With r2SCAN meta-GGA, we obtain for TiPtZn (Cmcm) an electron-phonon coupling constant λ of 0.634 and an electrons' mean free path at 300 K of 4.736 nm.
With DFT (PBEsol), we obtain for Zr2O (Pnnm) an electron-phonon coupling constant λ of 0.342 and an electrons' mean free path at 300 K of 5.667 nm.
With r2SCAN meta-GGA, we obtain for Mg2Si2Y (C2/m) an electron-phonon coupling constant λ of 0.422 and an electrons' mean free path at 300 K of 7.801 nm.
With DFT (PBEsol), we obtain for CaZn (Pm-3m) an electron-phonon coupling constant λ of 0.402 and an electrons' mean free path at 300 K of 7.346 nm.
With DFT (PBEsol), we obtain for Ga2OSc6 (Fm-3m) (lattice parameters set to Sc6Al2O values) an electron-phonon coupling constant λ of 0.427 and an electrons' mean free path at 300 K of 3.198 nm.
With r2SCAN meta-GGA, we obtain for MoNb2Ta (C2/m) an electron-phonon coupling constant λ of 0.816 and an electrons' mean free path at 300 K of 4.790 nm.
With r2SCAN meta-GGA, we obtain for Mo (Im-3m) (under uniaxial strain of +0.5% in the [110] direction) an electron-phonon coupling constant λ of 0.420 and an electrons' mean free path at 300 K of 13.21 nm. When unstrained Mo (Im-3m) is measured, the electron–phonon coupling constant is 0.41 (by McMillan's formula, inverted McMillan formula from Tc and the Debye temperature).
With DFT (PBEsol), we obtain for CNZr2 (Pmma) an electron-phonon coupling constant λ of 0.715 and an electrons' mean free path at 300 K of 4.521 nm.
With DFT (PBEsol), we obtain for CoGe2 (Fm-3m) an electron-phonon coupling constant λ of 0.505 and an electrons' mean free path at 300 K of 6.089 nm.
Calculations on In2Sr (Imma) with DFT (PBEsol) yield an electron-phonon coupling constant λ of 0.339 and an electrons' mean free path at 300 K of 8.447 nm.
Calculations on NbSi4Ti3 (Pm) with r2SCAN meta-GGA yield an electron-phonon coupling constant λ of 0.353 and an electrons' mean free path at 300 K of 5.941 nm.
Calculations on Ti2MoPd3Ge3 (Amm2) with DFT (PBEsol) (remark: doubtful) yield an electron-phonon coupling constant λ of 0.622 and an electrons' mean free path at 300 K of 1.155 nm.
With DFT (PBEsol), we obtain for TiNb (Imma) (remark: doubtful) an electron-phonon coupling constant λ of 1.433 and an electrons' mean free path at 300 K of 1.334 nm. When TiNb (alloy, Im-3m) is measured, the electron–phonon coupling constant is 0.888 (by McMillan's formula, McMillan formula).
With DFT (PBEsol), we obtain for W (Im-3m) (+0.75% uniaxial strain along [110]) an electron-phonon coupling constant λ of 0.300 and an electrons' mean free path at 300 K of 17.12 nm. When unstrained W (Im-3m) is measured, the electron–phonon coupling constant is 0.29 (empirical value).
With r2SCAN meta-GGA, we obtain for AgInMgPd (F-43m) an electron-phonon coupling constant λ of 0.333 and an electrons' mean free path at 300 K of 16.43 nm.
Calculations on C2TaZr2 (C2/c) with r2SCAN meta-GGA yield an electron-phonon coupling constant λ of 0.337 and an electrons' mean free path at 300 K of 7.712 nm.
Calculations on Al4CuPtY2 (Amm2) (lattice parameters set to Sc2PtCuAl4 values) with r2SCAN meta-GGA yield an electron-phonon coupling constant λ of 0.202 and an electrons' mean free path at 300 K of 13.73 nm.
Calculations on AuInNiSn (P3m1) ((11-20) plane strained biaxially by +1.5%) with DFT (PBEsol) yield an electron-phonon coupling constant λ of 0.391 and an electrons' mean free path at 300 K of 10.87 nm.
Calculations on AlMoNiTi (F-43m) with r2SCAN meta-GGA (remark: doubtful) yield an electron-phonon coupling constant λ of 0.999 and an electrons' mean free path at 300 K of 1.365 nm.
With r2SCAN meta-GGA, we obtain for HfN2Ti (Pmma) (lattice parameters set to HfMoN2 values) an electron-phonon coupling constant λ of 0.690 and an electrons' mean free path at 300 K of 3.516 nm.
With r2SCAN meta-GGA, we obtain for Sr2TiAlO6 (Fm-3m) an electron-phonon coupling constant λ of 0.158 and an electrons' mean free path at 300 K of 7.285 nm.
Calculations on MoNbSi6W (Fmm2) with r2SCAN meta-GGA yield an electron-phonon coupling constant λ of 0.236 and an electrons' mean free path at 300 K of 11.16 nm.
With r2SCAN meta-GGA, we obtain for Zr6PtIn (Pm-3) an electron-phonon coupling constant λ of 0.857 and an electrons' mean free path at 300 K of 1.825 nm.
Calculations on AuCu7 (Fm-3m) with r2SCAN meta-GGA yield an electron-phonon coupling constant λ of 0.151 and an electrons' mean free path at 300 K of 31.09 nm.
With r2SCAN meta-GGA, we obtain for Ba2PtZn (Amm2) (lattice parameters set to Sr2PtZn values) an electron-phonon coupling constant λ of 0.600 and an electrons' mean free path at 300 K of 3.234 nm.
With r2SCAN meta-GGA, we obtain for PtAlSi (F-43m) (remark: doubtful: two programs disagree under PBEsol) an electron-phonon coupling constant λ of 0.479.
Calculations on Li2MgIn (Fm-3m) with r2SCAN meta-GGA yield an electron-phonon coupling constant λ of 0.380 and an electrons' mean free path at 300 K of 13.81 nm.
With r2SCAN meta-GGA, we obtain for Zr3WSi2 (Fmm2) an electron-phonon coupling constant λ of 0.406 and an electrons' mean free path at 300 K of 4.681 nm.
Calculations on cubic PZr with r2SCAN meta-GGA (remark: doubtful) yield an electron-phonon coupling constant λ of 0.775 and an electrons' mean free path at 300 K of 3.613 nm.
With r2SCAN meta-GGA, we obtain for WP2 (Cmc21) (+2.25% shear strain between [010] and [100]) an electron-phonon coupling constant λ of 0.191 and an electrons' mean free path at 300 K of 16.39 nm.
Calculations on GaNbTi2 (Fm-3m) with r2SCAN meta-GGA yield an electron-phonon coupling constant λ of 0.456 and an electrons' mean free path at 300 K of 4.014 nm.
With r2SCAN meta-GGA, we obtain for HfNiSi (I4/mmm) (remark: doubtful) an electron-phonon coupling constant λ of 0.518.